Calculated properties

Calculations on SrCaZr2O6 in Imm2 with DFT (PBE) yield a theoretical E_gap of 3.71 eV.
Calculations on PbSrTi2O6 in Amm2 (fixed BaSrTi2O6 cell) with DFT (PBEsol) yield a theoretical E_gap of 2.26 eV. Experimentally, Pb0.5Sr0.5TiO3 (alloy) has an optical gap of 3.55 eV (film).
With HSE06@PBE, we obtain for Ba2ZnMoO6 in Fm-3m (under 16 GPa pressure) a theoretical E_gap of 4.04 eV.
Calculations on cubic BZO (ε_biax = +2% in the (111) plane) with HSE06@PBE yield a theoretical E_gap of 4.70 eV. In the lab, unstrained BaZrO3 (cubic perovskite, Pm-3m) shows a band gap of 4.8 eV (powder, UV-visible spectroscopy).